DFT results

When zinc silicon nitride (ZnSiN2) (P3m1, #156) is calculated with revPBE+D3(BJ), the hole mass (harmonic mean over directions) is 0.684 m_e.
When α-quartz SiO2 (P3221) is calculated with r²SCAN+rVV10 (remark: doubtful: it includes the strain energy of another functional's geometry), the energy relative to the C2221 structure is -18.30 meV/atom.
We ran SevenNet-0 (machine-learned potential) on K2TaNbS6 (potassium tantalum niobium sulfide) (Fm-3m, #225) and found that its formation energy is -0.94 eV per atom.
We ran rVV10 on SnGeS2 (Pmn21, #31) and found that its lowest optical phonon at the zone centre (negative if imaginary) is 40.09 cm⁻¹.
When ZrHf2N4 (zirconium hafnium nitride) (Pm, #6) is calculated with r²SCAN+D3(BJ)-ATM, the computed band gap is 2.57 eV.
We ran DFT-r2SCAN on HfPtGe2 (hafnium platinum germanide) (Pmn21, #31) (under biaxial strain of -1% in the (001) plane) and found that its longest distance from Ge to its first shell of neighbours is 2.784 Å and its strain normal to the (001) plane is 1.081 %.
When CuAlGaSe4 (copper aluminum gallium selenide) (I-4, #82) is calculated with DFT-PBEsol, the density is 5.016 g/cm³, the mean distance to the nearest neighbour is 2.381 Å, the lattice constant a is 5.396 Å, the lattice constant c is 10.83 Å and the mean distance from the Cu site to its 4 nearest neighbours is 2.367 Å.
We ran r²SCAN+D3(BJ) on HfMo2TiO8 (hafnium molybdenum titanium oxide) (P2/m, #10) and found that its density of states within about 0.4 eV of the Fermi level is 0.301 states/eV per atom, its spin polarisation near the Fermi level is 99.37 % and its largest spin moment on one atom is 1.048 μB.
We ran HSE06@PBE on SnGe3SSe3 (Pm, #6) (uniaxial strain ε = +3% along [001]) and found that its computed band gap is 0.89 eV.
When BaIrAgIn2 (I4mm) is calculated with PET-MAD-S 1.6 (machine-learned potential), the shear modulus (Hill average) is 21.17 GPa, the Young's modulus (Hill average) is 56.82 GPa, the elastic constant C11 is 84.95 GPa, the elastic constant C12 is 33.16 GPa, the elastic constant C13 is 55.11 GPa and the elastic constant C33 is 91.87 GPa.
When BaSrHf2O6 (barium strontium hafnium oxide) (Fm-3m, #225) (constrained to the BaSrTi2O6 lattice) is calculated with DFT-PBEsol, the computed band gap is 3.65 eV.
We ran PET-OMat-S (machine-learned potential) on IrNiSi (iridium nickel silicide) (F-43m, #216) and found that its lowest optical phonon at the zone centre (negative if imaginary) is 176.7 cm⁻¹.
We ran DFT (LDA) on CoNi (Imma) and found that its net magnetic moment is 1.16 μB per atom. In experiments on CoNi (Fm-3m), the saturation moment per atom is 1.2 μB (extrapolated to 0 K and infinite field, magnetic induction).
We ran PET-MAD-S 1.6+D3(BJ) (machine-learned potential) on β-CuBr (P63mc) and found that its volume is 22.1 Å³ per atom. Measurements on it find a volume of 23.77 Å³/atom (diffraction).
We ran DFT-PBE on α-chromium metal (remark: doubtful) and found that its elastic constant C44 is 107.0 GPa, its Poisson's ratio (Hill average) is 0.281, its longitudinal speed of sound in a polycrystal is 7.658 km/s, its transverse speed of sound in a polycrystal is 4.223 km/s and its elastic Debye temperature is 620.6 K. In the lab, Cr (Im-3m) shows a C44 of 100.8 GPa (bcc, single crystal, 298 K), a Poisson's ratio of 0.21 (isotropic), a longitudinal speed of sound of 6.65 km/s (polycrystal, 293 K), a transverse speed of sound of 4005 m/s (293 K) and a Debye temperature of 606 K (compiled low-temperature limit).
When hafnium titanate (HfTiO4) (P-4m2, #115) is calculated with revPBE, the formation energy is -2.96 eV per atom. Experimentally, HfTiO4 (orthorhombic alpha-PbO2 type, disordered, Pbcn) has a formation enthalpy of -2034 kJ/mol (powder, 298 K, oxide-melt solution calorimetry with tabulated oxide enthalpies).
We ran MACE-MPA-0 (machine-learned potential) on intermetallic NiAg (R-3m, #166) and found that its bulk modulus is 123 GPa.
We ran DFT-r2SCAN on wurtzite indium(III) arsenide and found that its volume is 28.4 Å³ per atom. Measurements on InAs (F-43m) find a volume of 27.79 Å³/atom (diffraction).
When FeCoB2 (iron cobalt boride) (P21/m, #11) is calculated with WC, the volume is 7.7 Å³ per atom.
When RuCo3Si4 (ruthenium cobalt silicide) (R3, #146) ([1-100], [0001] shear strain component = +1.8%) is calculated with DFT-PBEsol, the mean distance to the nearest neighbour is 2.306 Å, the shortest distance from Co to its first shell of neighbours is 2.281 Å and the longest distance from Co to its first shell of neighbours is 2.809 Å.
When GeW2 (I4/mmm, #139) is calculated with DFT-PBEsol, the density of states within about 0.2 eV of the Fermi level is 0.838 states/eV per atom and the mean Fermi velocity is 3.984 10⁵ m/s.
We ran PET-OMat-S (machine-learned potential) on intermetallic LaCu2 (P6/mmm, #191) (under biaxial strain of -1% in the (11-20) plane) and found that its volume is 20.5 Å³ per atom. As measured, unstrained LaCu2 (P6/mmm) has a volume of 20.76 Å³/atom (diffraction).
When Fe4AlGaO8 (iron aluminum gallium oxide) (F-43m, #216) is calculated with DFT-PBEsol, the lattice constant a is 8.309 Å, the density is 5.188 g/cm³ and the mean distance to the nearest neighbour is 1.893 Å.
We ran DFT-PBEsol on Sn2Ge3S5 (C2/m, #12) and found that its volume is 20.9 Å³ per atom.
We ran DFT-PBEsol on gamma-nickel and found that its net magnetic moment is 0.65 μB per atom. Experimentally, Ni (Fm-3m) has a saturation moment per atom of 0.606 μB (at absolute zero).
We ran PBE+D3(BJ) on In3GaAs2Sb2 (R3m, #160) (remark: doubtful: it includes the strain energy of another functional's geometry) and found that its formation energy is -0.10 eV per atom.
When LiCuAg6O4 (C2) (+2% biaxial strain in the (010) plane) is calculated with DFT-PBE, the volume is 15.0 Å³ per atom.
When HfZrO3Se (Pmm2, #25) is calculated with MACE-MPA-0+D3(BJ) (machine-learned potential), the volume is 16.1 Å³ per atom.
When intermetallic ScHf2V (Pmm2, #25) is calculated with DFT-PBE, the density of states within about 0.2 eV of the Fermi level is 1.099 states/eV per atom, the mean Fermi velocity is 2.266 10⁵ m/s, the spin polarisation near the Fermi level is 21.46 % and the largest spin moment on one atom is 1.229 μB.
When tetragonal molybdenum digermanide is calculated with DFT-PBEsol, the density of states within about 0.2 eV of the Fermi level is 0.236 states/eV per atom and the mean Fermi velocity is 3.976 10⁵ m/s.
When Ni2CoPd (P-6m2) is calculated with EAM (force field), the lowest optical phonon at the zone centre (negative if imaginary) is 69.10 cm⁻¹.
When chalcopyrite CuGaSe2 (I-42d) (+3% biaxial strain in the (001) plane) is calculated with r²SCAN+D3(BJ), the volume is 21.9 Å³ per atom. Experiment gives unstrained CuGaSe2 (I-42d) a volume of 21.76 Å³/atom (293 K, diffraction).